Computed values

In2CuGeO5 (space group No. 156) was studied in PBEsol+DMFT, where its largest local d moment surviving at long times in the paramagnet equals 0.001 Bohr magnetons, its instantaneous d-shell moment (maximum over sites) equals 0.189 Bohr magnetons and its effective mass enhancement equals 1.000.
Within DFT-PBEsol, tetragonal YOCl (space group P4/nmm) is found to have a mass density of 4.750 g/cm³, an average distance from each atom to its closest neighbor of 2.489 Å, a lattice parameter a of 3.864 Å, a length of lattice vector c of 6.574 Å and a mean distance between the yttrium site and the 4 closest atoms of 2.228 Å. In the lab, YOCl (P4/nmm) shows a = 3.908, c = 6.605 Å.
Ti3MoSi4 (space group Pm) (-3% biaxial strain in the (001) plane) was studied in SevenNet-l3i5 (machine-learned potential), where its cell volume per atom equals 14 Å³/atom.
Within N12, BaLuAgS2Te (space group No. 63) (remark: doubtful: it includes the strain energy of another functional's geometry) is found to have an E_form of -1.3 eV per atom.
Within GFN1-xTB (tight binding), Pb2Se3 (space group No. 167) (biaxial ε∥ = -1%, (0001) plane) is found to have an E_strained − E_unstrained of 1.006 meV/atom and a mean in-plane stress σ∥ (positive = tensile) of -0.694 GPa.
Within optPBE-vdW, TaTiNbMo5 (space group No. 107) is found to have a density of states within about 0.2 eV of the Fermi energy of 0.678 states/eV per atom.
Within DFT-PBEsol, ZrPdGa (space group No. 194) (remark: without LO-TO splitting) is found to have a highest-frequency Γ mode without LO–TO splitting of 254 cm⁻¹.
Within r2SCAN+D3(BJ), TiZr3SSe7 (space group No. 156) is found to have a cell volume per atom of 24 Å³/atom.
Within r2SCAN+D3(BJ), C7H10O5 (space group P21) (at 1 GPa) (remark: without LO-TO splitting) is found to have a highest-frequency Γ mode without LO–TO splitting of 3303 cm⁻¹.
Within DFT-r2SCAN, Ti3Co3Cu4 (space group No. 156) (remark: doubtful: it includes the strain energy of another functional's geometry) is found to have an E_form of 0.2 eV per atom.
Within PBEsol+D3(BJ), C7H7NO2Se4 (space group No. 14) (remark: doubtful: it includes the strain energy of another functional's geometry) is found to have an E_form of -0.1 eV per atom.
Within SevenNet-l3i5 (machine-learned potential), Zr2NiGeSi (space group No. 12) is found to have a lowest optical phonon frequency at Γ (imaginary shown as negative) of 90.06 cm⁻¹.
Within HSEsol, Ba2SrZr2HfO9 (space group No. 164) is found to have a calculated Eg (direct) of 5.034 eV.
CuCo5Ge3 (space group No. 193) was studied in PET-OMat-S (machine-learned potential), where its B0 equals 182 GPa.
Within SCAN, Pt2Al3 (space group No. 164) is found to have a density of states within about 0.2 eV of the Fermi energy of 0.167 states/eV per atom.
RbLiGeF6 (space group No. 149) was studied in BLYP, where its cell volume per atom equals 17 Å³/atom.
Within r2SCANh, C9H5N (space group No. 2) is found to have a calculated Eg (direct) of 3.749 eV.
NaCuCdS2 (space group No. 156) was studied in TASK, where its electron effective mass equals 0.26 m₀.
Within r2SCAN+D3(BJ), C10H5ClS3 (space group No. 2) (remark: doubtful) is found to have an electron effective mass of 3.00 m₀.
Mn5Pt (space group No. 189) was studied in OFR2, where its density of states within about 0.2 eV of the Fermi energy equals 1.234 states/eV per atom.
Cs2PbF2I4 (space group No. 139) was studied in rev-vdW-DF2, where its calculated Eg (direct) equals 0.435 eV.
Sc2GaF9 (space group P-3m1) (-3.6% uniaxial strain along [0001], other dimensions held) was studied in DFT-PBEsol (remark: doubtful: two programs disagree under PBEsol), where its E_strained − E_unstrained equals 8.632 meV/atom.
Within r2SCAN+rVV10, CuNCO (space group No. 63) is found to have a directional harmonic mean hole mass ⟨1/mh*⟩⁻¹ of 1.113 m₀, an isotropic shear modulus μ (Hill approximation) of 14.88 GPa, a VRH Young's modulus of 38.24 GPa and an isotropic Poisson ratio (VRH) of 0.285.
Within DFT-PBEsol, SrIr2O6 (space group No. 162) (uniaxial strain ε = +0.75% along [0001]) is found to have a density of states within about 0.2 eV of the Fermi energy of 0.814 states/eV per atom, a near-EF spin polarization of 15.36 % and a maximum local spin moment of 0.386 Bohr magnetons.
MgInSnAs (space group No. 99) was studied in SevenNet-l3i5 (machine-learned potential), where its lowest optical phonon frequency at Γ (imaginary shown as negative) equals 23.44 cm⁻¹.
Within vdW-DF2, ZnScBi (space group No. 129) (remark: without LO-TO splitting) is found to have a highest-frequency Γ mode without LO–TO splitting of 199 cm⁻¹.
Within DFT-r2SCAN, AgCd2AlSe4 (space group No. 1) (P1 ordering, 58% unlike pairs) is found to have a calculated energy gap of 0.5 eV.
V4Pt (space group No. 69) (pressure: 12 GPa) was studied in DFT-r2SCAN, where its density of states within about 0.2 eV of the Fermi energy equals 1.037 states/eV per atom, its isotropic shear modulus μ (Hill approximation) equals 62.69 GPa, its VRH Young's modulus equals 174.3 GPa, its isotropic Poisson ratio (VRH) equals 0.390, its longitudinal sound speed in the polycrystalline material equals 5.855 km/s and its aggregate shear-wave velocity VS equals 2.483 km/s.
Within rigid-ion Morse (force field), MgZn7O8 (space group Cm) (-1.6% biaxial strain in the (100) plane) is found to have an E_strained − E_unstrained of 3.427 meV/atom and a mean in-plane stress σ∥ (positive = tensile) of -2.927 GPa.
Within DFT-PBEsol, Sn3Ge12Pb (space group No. 156) (uniaxial strain ε = -0.5% along [11-20]) is found to have a cell volume per atom of 26 Å³/atom.
TiRuSi (space group P-62m) was studied in DFT-r2SCAN, where its mass density equals 6.900 g/cm³, its average distance from each atom to its closest neighbor equals 2.489 Å, its lattice parameter a equals 6.458 Å, its length of lattice vector c equals 3.539 Å and its mean distance between the titanium site and the 11 closest atoms equals 2.773 Å.
Within DFT-r2SCAN, Zr4C2PO (space group No. 166) is found to have an E_form of -1.6 eV per atom.